Computed values

| crystal | space group | case | method | remark | result | lab value |
|---|---|---|---|---|---|---|
| SiSbSe3 | R-3 | - | r2SCAN+D3(BJ) | - | CBM effective mass 0.18 m_0 | - |
| CaScAu2Ga2 | P-3m1 | at 8 GPa | HSE06 hybrid DFT | - | computed E_gap 0.00 eV | - |
| BaSrZr2O6 | I-42m | - | rigid-ion Morse (force field) | doubtful: the cell and its end members may not have kept one structure | ΔE_mix vs. I4/mcm BaZrO3 and I4/mcm SrZrO3 8.124 meV/atom | - |
| Mg2Ag6B | Fm-3m | - | r2SCAN meta-GGA | - | room-temperature resistivity 18.8 μΩ·cm | - |
| LiKSTe4 | I-4 | - | DFT (PBEsol) | doubtful: it relaxed to a cell whose proportions differ from the given one's by over 8%; without LO-TO splitting | highest phonon wavenumber at q = 0 (without LO–TO splitting) 524 cm⁻¹ | - |
| IrAsSe | P2_13 | - | PET-OMat-S (machine-learned potential) | - | V/N 18.2 Å^3/atom | - |
| SrSc2Te4 | P2/m | - | DFT (PBEsol) | - | arithmetic mean of the Voigt and Reuss shear moduli 21.10 GPa; VRH Young's modulus 52.82 GPa; largest normal-mode wavenumber at the simulation cell's Brillouin-zone center 246.9 cm⁻¹; Hill-averaged Poisson ratio 0.252; polycrystalline longitudinal elastic wave velocity vl 3.551 km/s; transverse wave speed cT in a polycrystalline solid 2.046 km/s | - |
| Zr4AlSn | I422 | - | rev-vdW-DF2 | doubtful: it includes the strain energy of another functional's geometry | heat of formation -0.41 eV atom⁻¹ | - |
| Zr6Ta3IrRh2 | Cmmm | - | PBEsol+DMFT | - | largest lasting magnetic moment of any d shell in the paramagnetic regime 0.054 Bohr magnetons; largest equal-time local magnetic moment of any d shell 1.217 Bohr magnetons; quasi-particle mass in units of the bare band mass 1.014 | - |
| In4AsPSb2 | I-4 | uniaxial strain ε = -1% along [001] | MACE-MPA-0+D3(BJ) (machine-learned potential) | - | V/N 30.5 Å^3/atom | - |
| Mg6Ga3SiGe2 | C2 | - | DFT (PBEsol) | - | bulk elastic modulus 58 GPa | - |
| AgLa2Y | I-4m2 | - | r2SCAN meta-GGA | - | average band velocity magnitude at EF 2.644 10⁵ m/s; ħω_p (directional average) 3.291 eV; intraband plasma energy for polarisation parallel to the basal plane 3.387 eV; ωp ∥ c 3.088 eV; bulk resistivity × MFP, directional mean 15.06 10⁻¹⁶ Ω m²; basal-plane ρλ 14.26 10⁻¹⁶ Ω m² | - |
| Sr2GeSe3 | P-3m1 | - | PET-OMat-S (machine-learned potential) | without LO-TO splitting | highest phonon wavenumber at q = 0 (without LO–TO splitting) 178 cm⁻¹ | - |
| CaLaRu4P4 | Cmmm | - | r2SCAN meta-GGA | - | heat of formation -1.09 eV atom⁻¹ | - |
| MoWGe4 | Cmmm | - | DFT (PBEsol) | - | DOS within ~0.4 eV of EF 0.267 states/eV per atom; largest normal-mode wavenumber at the simulation cell's Brillouin-zone center 267.4 cm⁻¹; ΔE_mix vs. I4/mmm WGe2 and I4/mmm MoGe2 -1.546 meV/atom | - |
| In4GaP2Sb3 | R3m | - | DFT-LDA | - | V/N 28.9 Å^3/atom | - |
| HgZnSe2 | Cm | at a pressure of 2 GPa | MN12-SX | - | computed E_gap 0.92 eV | - |
| EuGe2-type calcium disilicide | P-3m1 | - | r2SCAN-L | - | V/N 21.2 Å^3/atom | volume = 22.25 Å³/atom (diffraction) |
| TiW2Ir | P4_2/mmc | cell parameters taken from TiV2Ir | HSE06 hybrid DFT | - | computed E_gap 0.00 eV | - |
| Ga2AlSbAs2 | C222 | - | r2SCAN meta-GGA | - | DOS within ~0.4 eV of EF 0.327 states/eV per atom; largest normal-mode wavenumber at the simulation cell's Brillouin-zone center 277.6 cm⁻¹ | - |
| SrCaF2 | R-3m | - | HSE06 hybrid DFT | - | heat of formation -2.97 eV atom⁻¹ | - |
| KRbGa2F6 | P1 | - | PBEsol+D3(BJ) | doubtful | hole conductivity effective mass (directional harmonic mean) 5.195 m_0 | - |
| Mo2GeSi3 | P4/mmm | - | r2SCAN meta-GGA | - | calculated density 7.007 g/cc; mean nearest-neighbour (NN) spacing 2.596 Å; lattice constant a 4.572 Å; unit cell dimension c 7.910 Å; average Mo-site bond length (10 nearest neighbors) 2.634 Å | - |
| LiYPdSn | F-43m | - | PET-OMat-S (machine-learned potential) | - | bulk elastic modulus 81 GPa | - |
| Ca2Co3Au | R-3m | - | r2SCAN meta-GGA | - | lattice constant a 5.053 Å; unit cell dimension c 13.93 Å; calculated density 7.339 g/cc; mean nearest-neighbour (NN) spacing 2.717 Å | - |
| SrCa2Sb2 | P-3m1 | - | SevenNet-l3i5 (machine-learned potential) | without LO-TO splitting | highest phonon wavenumber at q = 0 (without LO–TO splitting) 166 cm⁻¹ | - |
| PdPt2Bi2 | R-3m | +2% equibiaxial strain in (0001), other strain components zero | SevenNet-0 (machine-learned potential) | without LO-TO splitting | highest phonon wavenumber at q = 0 (without LO–TO splitting) 128 cm⁻¹ | - |
| ZrPd2O6 | P-31m | uniaxial strain ε = -0.5% along [1-100] | SevenNet-l3i5 (machine-learned potential) | - | V/N 11.8 Å^3/atom | - |
| Si5C | Imm2 | - | SevenNet-l3i5 (machine-learned potential) | doubtful: it relaxed to a cell whose proportions differ from the given one's by over 8% | V/N 16.6 Å^3/atom | - |
| Mn3ZnS2Te2 | Pm | +3.6% shear deformation between [001] and [010] | r2SCAN meta-GGA | - | magnetic moment 0.00 μB/atom | - |
| TiRuAl2 | F-43m | - | DFT-LDA | - | CBM effective mass 0.41 m_0 | - |
| Ga4AlN2As3 | R3m | - | HSE06 hybrid DFT | - | V/N 17.7 Å^3/atom | - |